crystal  symmetry  case  experiment  functional  remark  result
PdCoTe2Se2  P2/m  -  -  PBEsol  -  calculated density 7.776 g/cm^3; nearest-neighbor distance averaged over all atoms 2.440 Å; a 5.165 Å; b 3.571 Å; cell parameter along the c axis 6.696 Å; ∠(a, c) of the conventional cell 90.03 °
epsilon-cobalt monosilicide  -  -  highest zone-centre phonon = 420 cm⁻¹ (single crystal, infrared reflectivity)  SevenNet-0 (machine-learned potential)  without LO-TO splitting  highest optical phonon frequency at Γ 420 1/cm
Ga2TeSe  P-6m2  +2.4% biaxial strain in the (0001) plane  -  LDA  -  lowest optical phonon frequency at Γ (imaginary shown as negative) 19.05 1/cm
Y2NbTe2S  P-3m1  keeping the Y2SbTe2S lattice  -  revPBE  -  computed VBM–CBM gap 0.00 eV
cubic MgPb2TeO6  -  biaxially strained by +1.5% in the (001) plane, cell otherwise fixed  -  r2SCAN  -  lowest optical phonon frequency at Γ (imaginary shown as negative) -112.0 1/cm
zinc-blende InP  F-43m  +0.75% uniaxial strain along [110]  unstrained InP (F-43m): volume = 25.27 Å³/atom (diffraction)  LDA  -  atomic volume 24.7 Å^3/atom
ordered Sc0.5Al0.5N  P4/mmm  -  -  HSEsol  -  computed VBM–CBM gap 1.73 eV
Mn3ZnN  Pm-3m  -  -  PET-OMat-S (machine-learned potential)  not the ground state; without LO-TO splitting  highest optical phonon frequency at Γ 605 1/cm
Sn4Ge3Si3  Imm2  +1.5% uniaxial strain along [001], other dimensions held  -  PBE  -  nearest-neighbor distance averaged over all atoms 2.579 Å; shortest bond length from Si to its first coordination sphere 2.508 Å; longest Si bond length in the first coordination shell 2.637 Å
SiTeO4  Cmmm  at 5 GPa  -  PBE  -  a 6.659 Å; b 6.682 Å; cell parameter along the c axis 2.956 Å; calculated density 5.547 g/cm^3; nearest-neighbor distance averaged over all atoms 1.866 Å; shortest bond length from O to its first coordination sphere 1.768 Å
ordered CoGe0.25Si0.75  P21  +1.5% [001] uniaxial strain, lateral dimensions fixed  -  PBEsol  -  nearest-neighbor distance averaged over all atoms 2.318 Å; shortest bond length from Ge to its first coordination sphere 2.362 Å; longest Ge bond length in the first coordination shell 2.834 Å
AgAuB4C4  P2/m  -  -  PBE  -  heat of formation 0.26 eV/atom